First-principles data

| formula | symmetry | system | method | remark | result | lab value |
|---|---|---|---|---|---|---|
| CsYCdCl6 | P312 | - | PBEsol | without LO-TO splitting | highest optical phonon frequency at Γ 260 cm-1 | - |
| AgCu2SbTe4 | No. 121 | (110) plane strained biaxially by -0.75% | MACE-MPA-0 (machine-learned potential) | - | volume per atom 30 Å³ per atom | - |
| Al3P2Bi | No. 115 | - | PET-MAD-S 1.6 (machine-learned potential) | - | lowest Γ-point phonon frequency excluding acoustic modes (imaginary reported as negative) 39.50 cm-1; Tr(κ_L)/3 at 300 K 16.79 W/(m K); phonon thermal conductivity perpendicular to the c-axis at 300 K 21.91 W/(m K); lattice contribution to the c-axis thermal conductivity at 300 K 6.541 W/(m K); isotropic average of the lattice thermal conductivity tensor at 300 K in the absence of isotopic disorder 16.79 W/(m K) | - |
| Fe6Ni3Si2Ge | Imm2 | - | PET-OMat-S (machine-learned potential) | - | E_f -0.3 eV/atom | - |
| Ag2InAlSe4 | No. 82 | - | WC | - | E_f -0.5 eV/atom | - |
| LaGaF6 | Fm-3m | - | SevenNet-l3i5 (machine-learned potential) | - | E_f -3.4 eV/atom | - |
| Ta2Hf2MoP5 | No. 187 | - | AM05 | - | electronic density of states near the Fermi level (within about 0.2 eV) 0.589 states/eV per atom | - |
| ordered RbBr0.75I0.25 | No. 65 | - | PBEsol | - | compression modulus 13 GPa | - |
| BaSi2 | P4332 | +1% biaxial strain in the (111) plane | MACE-MPA-0 (machine-learned potential) | without LO-TO splitting | highest optical phonon frequency at Γ 298 cm-1 | BaSi2 (orthorhombic, Pnma): highest zone-centre phonon 486 cm⁻¹ (film, Raman microscopy) |
| AgMg2GaS4 | I-42m | - | DD-RSH-CAM | - | calculated band-gap energy 4.0 eV | - |
| CdHfN2 | No. 166 | (0001) plane strained biaxially by +1.6% | PBEsol | - | lowest Γ-point phonon frequency excluding acoustic modes (imaginary reported as negative) 61.51 cm-1; average high-frequency dielectric constant 9.751; n_avg (long-wavelength limit, mean over directions) 3.123; linear birefringence (e-ray index minus o-ray index) -0.284 | - |
| Sn4SSeTe2 | No. 166 | - | r2SCAN | - | volume per atom 29 Å³ per atom | - |
| Mg4IrPtIn2 | No. 187 | - | PET-OMat-S (machine-learned potential) | - | Voigt–Reuss–Hill shear modulus 28.08 GPa; polycrystalline Young's modulus (Hill) 75.75 GPa; elastic stiffness coefficient c11 140.8 GPa; elastic stiffness coefficient c12 98.61 GPa; elastic stiffness coefficient c13 39.55 GPa; elastic stiffness coefficient c33 128.8 GPa | - |
| In3S | No. 166 | lattice parameters set to In3Se values | PBEsol+D3(BJ) | - | calculated band-gap energy 0.0 eV | - |
| CaAu2In | No. 123 | - | PBEsol | - | Θ_D (elastic) 179.5 K | - |
| ScSbS | P4/nmm | - | r2SCAN | - | electron-phonon resistivity at 300 K 15 uOhm cm | - |
| Ru2Ga3 | I4/mmm | on the lattice of Ru2Al3 | PBEsol | - | electron-phonon resistivity at 300 K 22 uOhm cm | - |
| Sc3N2 | No. 164 | - | LDA | - | volume per atom 13 Å³ per atom | - |
| Cd2Al2O5 | No. 160 | - | SCAN+rVV10 | - | calculated min. direct gap 0.876 eV | - |
| Ba2ICl3 | Cm | - | vdW-DF3-opt1 | - | volume per atom 34 Å³ per atom | - |
| LuSc4 | No. 139 | - | HSE06 | - | E_f 0.1 eV/atom | - |
| Ti2PtAl3 | R-3m | - | HSE06 | - | E_f -0.7 eV/atom | - |
| LaCoP | I41md | +0.8% biaxial strain in the (001) plane | PBEsol | - | lowest Γ-point phonon frequency excluding acoustic modes (imaginary reported as negative) 78.80 cm-1 | - |
| LaCuNiGe2 | No. 119 | - | PBEsol | - | compression modulus 114 GPa | - |
| Sr2RhAl | R3m | - | PBEsol | - | electronic density of states near the Fermi level (within about 0.2 eV) 0.706 states/eV per atom; ⟨v_F⟩ 3.761 10⁵ m/s; Voigt–Reuss–Hill shear modulus 8.47 GPa; polycrystalline Young's modulus (Hill) 23.01 GPa; elastic stiffness coefficient c11 59.31 GPa; elastic stiffness coefficient c12 38.81 GPa | - |
| ordered Ga0.8Al0.2Sb | No. 44 | - | r2SCAN | - | hole eff. mass (directional harmonic avg.) 0.090 m_0 | - |
| InGaAs2O8 | No. 2 | - | PBEsol | doubtful | average high-frequency dielectric constant 4.987; n_avg (long-wavelength limit, mean over directions) 2.233 | - |
| SrSbAsO6 | No. 149 | - | PBEsol | - | volume per atom 14 Å³ per atom | - |
| Cs2NiF5 | No. 123 | - | HSE06 | - | calculated band-gap energy 3.7 eV | - |
| Ga5N4As | I-4m2 | - | PBEsol | - | volume per atom 13 Å³ per atom | - |
| alpha-Ta2C | P-3m1 | +2.4% shear strain between [11-20] and [1-100] | r2SCAN | without LO-TO splitting | highest optical phonon frequency at Γ 673 cm-1 | - |
| Zr4W4Al3Ga | No. 38 | lattice parameters set to Zr4Nb4Al3Ga values | HSE12+SOC | - | calculated band-gap energy 0.0 eV | - |